DFT results

Q: What does DFT-PBEsol give for L12 Au3Ag?
A: The volume is 16.9 Å³ per atom.

Task: estimate the r2SCAN+rVV10 result for an ultrathin sheet of alpha-SnS (2-layer-thick film).
Answer: calculated smallest direct gap 1.732 eV
In experiments on bulk SnS (orthorhombic layered, Pnma), the smallest direct gap is 1.33 eV (single crystal, 300 K, spectroscopic ellipsometry).

Task: estimate the DFT-PBE result for a (110)-oriented MnVB8 surface (No. 10) (film thickness 7.4 Å) (remark: doubtful).
Answer: density of states within about 0.2 eV of the Fermi level 0.312 states/eV per atom

Q: What does PBE+D4 give for a (11-20)-oriented InHg surface (No. 166) (film thickness 11.1 Å)?
A: The work function is 3.81 eV.

Task: estimate the DFT-PBE result for Sn2CsCl5 (No. 140).
Answer: formation energy -1.34 eV per atom

Task: estimate the r2SCAN+D3(BJ) result for Te2Se (No. 5).
Answer: energy of mixing from Se and Te in the P3121 structure -18.63 meV/atom

Q: What does rev-vdW-DF2 give for an ultrathin sheet of rhombohedral CrBr3 (3-layer-thick film)?
A: The mean distance to the nearest neighbour is 2.503 Å, the height between the outermost atoms is 15.07 Å and the mean spacing of the layers is 6.102 Å.

Q: What does PBE+D4 give for a (111)-oriented fcc Au surface (film thickness 11.8 Å) (remark: doubtful: it includes the strain energy of another functional's geometry)?
A: The surface energy is 1.29 J/m².
In experiments on Au (Fm-3m), the mean surface energy is 1.37 J/m² (measurement temperature uncertain).

Q: What does rSCAN give for KZnBi (P4/nmm) (remark: doubtful: it includes the strain energy of another functional's geometry)?
A: The formation energy is -0.33 eV per atom.

Task: estimate the DFT-HSE06 result for β-GaInO3.
Answer: calculated smallest direct gap 3.512 eV
Measurements on it find a band gap of 3.3 eV (β-Ga2O3 type, approximate).

Task: estimate the PET-OMat-S (machine-learned potential) result for Ga2AlAs3 (No. 156).
Answer: volume 23.7 Å³ per atom

Task: estimate the DFT-PBE result for Pb substituting for Li (site 2 of 2) in monoclinic Li2ZrO3 (C2/c) (1 in 12).
Answer: net spin moment of the cell 1 μB and largest spin moment on one atom 0.317 μB

Task: estimate the DFT-PBE result for substitutional Bi on the Se site (Bi(Se)) in Cd2Mg2SeTe3 (No. 38) (1 of 4 replaced).
Answer: substitution energy 2.51 eV

Task: estimate the DFT-HSE06 result for a (11-20)-oriented InBNP surface (No. 160) (film thickness 10.2 Å).
Answer: calculated band gap 0.96 eV

Q: What does r2SCAN+SOC give for SnGeSeTe (No. 160)?
A: The calculated band gap is 0.23 eV.

Task: estimate the r2SCAN+D3(BJ) result for an ultrathin sheet of InSbSeTe2 (No. 160) (2-layer-thick film) (remark: doubtful).
Answer: ionization potential 5.38 eV